Within HSE06@PBE, Cd2MgTe3 (P3m1) is found to have a calculated band-gap energy of 1.78 eV.
Within vdW-DF-cx, β-gallium selenide (+1.6% biaxial strain in the (0001) plane, other dimensions held) is found to have a calculated band-gap energy of 0.50 eV. As measured, unstrained GaSe (P63/mmc) has a band gap of 2.0 eV.
Within LDA, LiBSe2 (P3m1) (remark: doubtful: the gap is so narrow that the bands may be crossed or inverted) is found to have a calculated band-gap energy of 0.07 eV.
lanthanum yttrium oxide (LaYO3) (P3m1) (-2.4% biaxial strain in the (0001) plane) was studied in LDA (VWN), where its calculated band-gap energy equals 4.09 eV.
S2Se2VW (P-6m2) was studied in optB88-vdW, where its calculated band-gap energy equals 0.00 eV.
MoN2Ti (P-6m2) (on the lattice of ZrMoN2) was studied in PBEsol, where its calculated band-gap energy equals 0.00 eV.
AsCaPTi2 (P3m1) (at 4 GPa) was studied in LDA, where its calculated band-gap energy equals 0.00 eV.
ClNSn (P3m1) (-3% uniaxial strain along [1-100], other dimensions held) was studied in PBE+D3, where its calculated band-gap energy equals 0.88 eV.
Within BLYP, CuSe2Y (P21/c) (+3% biaxial strain in the (100) plane) is found to have a calculated band-gap energy of 0.73 eV.
HfO8Zr3 (P4/mmm) (at 1.5 GPa) was studied in PBE+rVV10L, where its calculated band-gap energy equals 3.38 eV.
GaInO3 (Cm) (-3% uniaxial strain along [010]) was studied in HSE06@PBE, where its calculated band-gap energy equals 2.79 eV. Experimentally, unstrained GaInO3 (β-Ga2O3 type, C2/m) has a band gap of 3.3 eV (approximate).
Within HSEsol, CsMgF3 (Pm-3m) (-1.5% uniaxial strain along [111]) is found to have a calculated band-gap energy of 8.93 eV.